Computed values

compound, symmetry, functional, volume per atom [Å³/atom], lab value
Zn₂SI₂, "P3̄m1, #164", r²SCAN+rVV10, 28.9, -
Hg₃GeP₂Se₂, "P4̄m2, #115", DFT (r2SCAN), 25.8, -
Ca₂Li₁₀O₇, "P3̄m1, #164", DFT (r2SCAN), 9.3, -
SnW₂Ta, "P4/nmm, #129", DFT (r2SCAN), 19.0, -
NiAsP, P213, OFR2, 14.5, -
W₃O₁₂S, "P2₁/c, #14", HSE06+D3, 12.7, -
NbCs₃Se₄, "Pnma, #62", hybrid DFT (HSE06), 41.2, "volume 39.27 Å³/atom (293 K, diffraction)"
AuCa₂N, "R3̄m, #166", r²SCANh, 20.2, AuCa2N (Cmcm): volume 19.89 Å³/atom (diffraction)